DFT results

At the PET-OMAD-S (machine-learned potential) level, NaAg3HfSe4 (P-43m) (remark: without LO-TO splitting) shows a highest Γ-point phonon frequency of 241 1/cm.

As measured, unstrained BP (zinc blende, F-43m) has a highest zone-centre phonon of 794 cm⁻¹ (300 K, Raman scattering). According to DFT (r2SCAN), zincblende boron monophosphide (F-43m) (+1% uniaxial strain along [110]) (remark: without LO-TO splitting) has a highest Γ-point phonon frequency of 818 1/cm.

According to DFT-PBEsol, tetragonal AsBrZn2 (P-4m2) (remark: without LO-TO splitting) has a highest Γ-point phonon frequency of 291 1/cm.

At the hybrid DFT (HSE06) level, hexagonal AsCa3Na3Sb2 (P-62m) (remark: without LO-TO splitting) shows a highest Γ-point phonon frequency of 229 1/cm.

According to MACE-MPA-0 (machine-learned potential), trigonal C2N4V3Zr3 (P3m1) (remark: without LO-TO splitting) has a highest Γ-point phonon frequency of 528 1/cm.

At the DFT-PBEsol level, tetragonal CoFeNi5Pt (P4/mmm) (remark: without LO-TO splitting) shows a highest Γ-point phonon frequency of 277 1/cm.

At the PET-OMat-S (machine-learned potential) level, tetragonal CaGaN3Sr2 (P4/mmm) (+1.8% shear strain between [110] and [001]) (remark: without LO-TO splitting) shows a highest Γ-point phonon frequency of 773 1/cm.

According to PET-OMat-S+D3(BJ) (machine-learned potential), monoclinic F8MgO2TaV (Cm) (remark: without LO-TO splitting) has a highest Γ-point phonon frequency of 1074 1/cm.

At the MACE-MPA-0 (machine-learned potential) level, orthorhombic CuGaMgRh (Pmmm) (remark: without LO-TO splitting) shows a highest Γ-point phonon frequency of 293 1/cm.

Experiment gives BiSbO4 (C2/c) a highest zone-centre phonon of 783 cm⁻¹ (powder, Raman). According to HISS, tetragonal bismuth antimonate (I41/a) (remark: without LO-TO splitting) has a highest Γ-point phonon frequency of 778 1/cm.

At the PET-OMat-S (machine-learned potential) level, rhombohedral ordered HgS0.25Se0.75 (R-3m) (remark: without LO-TO splitting) shows a highest Γ-point phonon frequency of 154 1/cm.

According to PET-OMAD-S (machine-learned potential), trigonal Cu3RbSe2 (P-3m1) (remark: without LO-TO splitting) has a highest Γ-point phonon frequency of 339 1/cm.

According to PET-OMAD-S (machine-learned potential), orthorhombic Al3Ni5 (Cmmm) (remark: without LO-TO splitting) has a highest Γ-point phonon frequency of 400 1/cm.

According to HSE06+D3(BJ), rhombohedral titanium nitride bromide (R-3m) (-3% uniaxial strain along [11-20]) (remark: without LO-TO splitting) has a highest Γ-point phonon frequency of 670 1/cm.

Measurements on unstrained GaN (P63mc) find a highest zone-centre phonon of 692 cm⁻¹ (300 K, inelastic x-ray scattering). According to DFT-PBEsol, wurtzite GaN (P63mc) (+3% biaxial strain in the (11-20) plane, other dimensions held) (remark: without LO-TO splitting) has a highest Γ-point phonon frequency of 621 1/cm.

At the MEAM (force field) level, L12-ordered Fe3Pt (-1.5% biaxial strain in the (111) plane) (remark: without LO-TO splitting) shows a highest Γ-point phonon frequency of 245 1/cm.

According to PET-OMat-S+D3(BJ) (machine-learned potential), trigonal AsGa5InP5 (P3m1) (remark: without LO-TO splitting) has a highest Γ-point phonon frequency of 383 1/cm.

According to r2SCAN+D3(BJ)-ATM, monoclinic Ag2AuF6K3 (C2/m) (remark: without LO-TO splitting) has a highest Γ-point phonon frequency of 526 1/cm.

According to hybrid DFT (HSE06), hexagonal GeMoSi (P-62m) (remark: without LO-TO splitting) has a highest Γ-point phonon frequency of 391 1/cm.

At the DFT (r2SCAN) level, monoclinic Ge2InO7Y (C2) (+2% biaxial strain in the (001) plane, other dimensions held) (remark: without LO-TO splitting) shows a highest Γ-point phonon frequency of 892 1/cm.

At the DFT (r2SCAN) level, tetragonal AgAu2CoIn2 (P-4m2) (remark: not the ground state; without LO-TO splitting) shows a highest Γ-point phonon frequency of 166 1/cm.

According to MACE-MPA-0 (machine-learned potential), tetragonal BiCu2LaO2Se2 (P4mm) (remark: without LO-TO splitting) has a highest Γ-point phonon frequency of 377 1/cm.

At the DFT (r2SCAN) level, rhombohedral NiPd2Sn4 (R-3m) (remark: without LO-TO splitting) shows a highest Γ-point phonon frequency of 239 1/cm.

According to DFT-PBEsol, cubic F6HfSr (Fm-3m) (remark: without LO-TO splitting) has a highest Γ-point phonon frequency of 622 1/cm.